DFT results

Crystal  Space group  System  Functional  Remark  Result  lab value
Si₃H  -  2D sheet, Br-terminated in place of the outermost H  PBE0@PBE  -  calculated band gap 2.16 eV  -
magnesium chloride (MgCl₂)  -  2D sheet  HSE06  -  electron affinity 1.69 eV  -
Ge4CoSi11  Cm  close pair  PBEsol  -  shortest distance between the two Co atoms 2.093 Å  -
SnC3Si12  P3m1  -  MACE-MPA-0 (machine-learned potential)  -  energy of formation 0.27 eV per atom  -
CuPt-ordered GaAlAs₂  R3m, no. 160  (112̄0) surface plane, film thickness 10.2 Å  PBEsol  doubtful: it includes the strain energy of another functional's geometry  surface energy 0.75 J/m²  -
CoPtSi₄  R3̄m, no. 166  neutral platinum interstitial, 24-atom supercell, referenced to the pure elements  MACE-MPA-0 (machine-learned potential)  -  defect formation energy 1.88 eV  -
Mg₂CdZn₂S₅  R3m, no. 160  (112̄0) surface plane, film thickness 5.9 Å  PBEsol  -  ionization potential 6.05 eV  -
Cd₂GeSiO₆  P2₁/c, no. 14  -  r2SCAN  -  volume 9.8 Å³ per atom  -
cubic boron arsenide  -  -  PBE  -  volume 14.0 Å³ per atom  volume = 13.63 Å³/atom (diffraction)
hcp rhodium metal  -  -  SCAN  -  density of states within about 0.2 eV of the Fermi level 1.546 states/eV per atom  -
layered perovskite Sr₂VO₄  -  (001) surface plane, film thickness 6.3 Å  AM05  -  net moment 0.10 μB per atom  -
TiSi  Cmmm  (010) surface, 12.5 Å film  PBE  -  density of states within about 0.2 eV of the Fermi level 0.686 states/eV per atom  -
CdSb2  Pna21  (100) surface, 11.3 Å film  PBE+D3(BJ)  doubtful: it includes the strain energy of another functional's geometry  surface energy 0.40 J/m²  -
zincblende cadmium oxide  -  -  PBE  -  volume 16.8 Å³ per atom  CdO (Fm-3m): volume = 12.95 Å³/atom (diffraction)
CdBiO₂Cl  P2₁/m, no. 11  2D sheet, N = 2 layers  PBE+D3  -  electron affinity 3.77 eV  -
rutile magnesium fluoride  P4₂/mnm, no. 136  neutral vacancy on the fluorine sublattice, supercell of 24 atoms  PBE  -  net spin moment of the cell 1 μB; largest spin moment on one atom 0.038 μB  -